DFT results

formula, symmetry, observed, theory, remark, result
trigonal Cd3Se3TeZn, P3m1, -, PET-OMAD-S (machine-learned potential), -, Hill-averaged shear modulus GH 15.82 GPa; VRH-averaged elastic modulus E 42.97 GPa; elastic tensor component C11 71.59 GPa; elastic tensor component C12 42.14 GPa; elastic tensor component C13 34.82 GPa; elastic tensor component C33 87.84 GPa
GeBi2Te4, R-3m, "highest zone-centre phonon = 152 cm⁻¹ (single crystal, 300 K, Raman scattering)", rVV10, without LO-TO splitting, highest phonon wavenumber at q = 0 (without LO–TO splitting) 140 1/cm